First-principles data

## hexagonal Mg3Pd2AgIn3 in P-62m, no. 189
DFT-r2SCAN results
field gradient Vzz (Mg): -0.59 ×10²¹ V/m²
field gradient's asymmetry (Mg): 0.89
quadrupole coupling size (Mg): 2.83 MHz
highest NQR line (Mg): 0.762 MHz
field gradient Vzz (Pd): 1.48 ×10²¹ V/m²
field gradient's asymmetry (Pd): 0.00

## monoclinic NaGaH3 in P2_1/c, no. 14
DFT-r2SCAN results
field gradient Vzz (Na): 0.38 ×10²¹ V/m²
field gradient's asymmetry (Na): 0.59
quadrupole coupling size (Na): 0.966 MHz
highest NQR line (Na): 0.510 MHz
field gradient Vzz (Ga): -4.44 ×10²¹ V/m²
field gradient's asymmetry (Ga): 0.86

## SiO2 in P6222
DFT-r2SCAN results
field gradient Vzz (Si): 0.77 ×10²¹ V/m²
field gradient's asymmetry (Si): 0.63
field gradient Vzz (O): 9.53 ×10²¹ V/m²
field gradient's asymmetry (O): 0.06
quadrupole coupling size (O): 5.90 MHz
highest NQR line (O): 1.77 MHz
lab value: SiO2 (P41212): field gradient asymmetry = 0.125 (for O), quadrupole coupling = 5.3 MHz (for O, for ¹⁷O)

## beta-TeO2 in Pbca, no. 61
r2SCAN+rVV10 results
field gradient Vzz (Te): -50.0 ×10²¹ V/m²
field gradient's asymmetry (Te): 0.34

## orthorhombic K2Li4BiSb in Pmm2, no. 25
r2SCAN+rVV10 results
field gradient Vzz (Bi): 19.4 ×10²¹ V/m²
field gradient's asymmetry (Bi): 0.52
quadrupole coupling size (Bi): 198 MHz
highest NQR line (Bi): 32.3 MHz
field gradient Vzz (Sb): 7.48 ×10²¹ V/m²
field gradient's asymmetry (Sb): 0.33

## Pr7Ni3 in P63mc
DFT-r2SCAN results
field gradient Vzz (Ni): 5.38 ×10²¹ V/m²
field gradient's asymmetry (Ni): 0.74
quadrupole coupling size (Ni): 21.1 MHz
highest NQR line (Ni): 11.5 MHz

## orthorhombic HfCu5Zn7 in Imm2, no. 44
DFT-r2SCAN results
field gradient Vzz (Hf): 6.00 ×10²¹ V/m²
field gradient's asymmetry (Hf): 0.28
quadrupole coupling size (Hf): 489 MHz
highest NQR line (Hf): 104 MHz

## Hf2TaZn6 in P6/mmm
DFT-r2SCAN results
field gradient Vzz (Hf): -35.9 ×10²¹ V/m²
field gradient's asymmetry (Hf): 0.00
quadrupole coupling size (Hf): 2921 MHz
highest NQR line (Hf): 626 MHz
field gradient Vzz (Ta): -39.0 ×10²¹ V/m²
field gradient's asymmetry (Ta): 0.00

## orthorhombic Na3TlO2 in Pnma, no. 62
DFT-r2SCAN results
field gradient Vzz (Tl): -25.7 ×10²¹ V/m²
field gradient's asymmetry (Tl): 0.35

## monoclinic AgCrO3F in C2/m, no. 12
DFT-r2SCAN results
field gradient Vzz (Ag): -5.85 ×10²¹ V/m²
field gradient's asymmetry (Ag): 0.62
field gradient Vzz (Cr): 4.26 ×10²¹ V/m²
field gradient's asymmetry (Cr): 0.14
quadrupole coupling size (Cr): 15.5 MHz
highest NQR line (Cr): 7.75 MHz

## cubic Ba6Sr2RhPd in Fm-3m, no. 225
DFT-r2SCAN results
field gradient Vzz (Pd): 0.00 ×10²¹ V/m²

## tetragonal Ba4AuO in I4_1/a, no. 88
DFT-r2SCAN results
field gradient Vzz (Ba): -16.8 ×10²¹ V/m²
field gradient's asymmetry (Ba): 0.65
quadrupole coupling size (Ba): 95.6 MHz
highest NQR line (Ba): 51.1 MHz
field gradient Vzz (O): 0.53 ×10²¹ V/m²
field gradient's asymmetry (O): 0.00